First-principles data

rock-salt magnesium selenide, +2.4% [001] uniaxial strain
functional: HSE06+BSE
refractive index at 589 nm with excitons: 2.800
lab value: unstrained MgSe (rock salt, Fm-3m): refractive index = 2.44 (at 589 nm)

PbBrI (R3̄m, #166), under biaxial strain of +1% in the (0001) plane
functional: HSE06+BSE
refractive index at 589 nm with excitons: 2.636

yttrium lutetium oxide YLuO₃ (Pnma, #62)
functional: HSE06+BSE
refractive index at 589 nm with excitons: 2.083

GaAl2N3 (I-4m2), +2.4% uniaxial strain along [100], other dimensions held
functional: HSE06+BSE
refractive index at 589 nm with excitons: 2.304
lab value: GaAl2N3 (alloy, P63mc): refractive index = 2.174 (film, in the basal plane, prism coupling at 632.8 nm)

Ba2HfZrO6 (P4/mmm), -0.8% biaxial strain in the (001) plane
functional: HSE06+BSE
refractive index at 589 nm with excitons: 2.229

ordered Mg₀.₇₅Zn₀.₂₅O (Pm3̄m, #221), pressurized to 5 GPa
functional: HSE06+BSE
refractive index at 589 nm with excitons: 1.855

ordered Si₀.₇₅Ge₀.₂₅O₂ (P2, #3)
functional: HSE06+BSE
refractive index at 589 nm with excitons: 1.843

4H-silicon carbide
functional: HSE06+BSE
refractive index at 589 nm with excitons: 2.659
lab value: refractive index = 2.64 (4H, at 600 nm)

BaGe₂O₅ (barium digermanate) (C2/c, #15)
functional: HSE06+BSE
refractive index at 589 nm with excitons: 1.978

MgSnO3 (Cmcm)
functional: HSE06+BSE
refractive index at 589 nm with excitons: 2.003

Li₃BrICl (Cc, #9)
functional: G0W0+BSE
refractive index at 589 nm with excitons: 1.830

CaTlSeBr (R3m, #160)
functional: HSE06+BSE
refractive index at 589 nm with excitons: 2.601

CaSn2O5 (C2/c)
functional: HSE06+BSE
refractive index at 589 nm with excitons: 2.013

Ra₂LaSbO₆ (R3̄, #148)
functional: HSE06+BSE
refractive index at 589 nm with excitons: 2.127

C (carbon) (Fd3̄m, #227), under biaxial strain of -1.2% in the (110) plane
functional: HSE06+BSE
refractive index at 589 nm with excitons: 2.506
lab value: unstrained C (diamond, Fd-3m): refractive index = 2.4195 (at 589 nm)

rhombohedral lanthanum aluminate (R3̄c, #167), +2% [112̄0] uniaxial strain
functional: HSE06+BSE
refractive index at 589 nm with excitons: 2.161
lab value: unstrained LaAlO3 (R-3c): refractive index = 2 (at 1240 nm, spectroscopic ellipsometry)